Calculated properties

| Formula | Symmetry | Functional | Atomic volume [Å³/atom] | measured |
|---|---|---|---|---|
| rhombohedral Pb₂Hf₇O₁₆ | R-3, rhombohedral | r²SCAN | 13 | - |
| tetragonal Ca₂H₂Te | I4/mmm, tetragonal | r²SCAN | 19 | - |
| AlN | Fm-3m | r²SCAN+rVV10 | 8 | AlN (P63mc): volume 10.43 Å³/atom (diffraction) |
| K2Mn4FeAlO12 | C2/m | r²SCAN+U | 14 | - |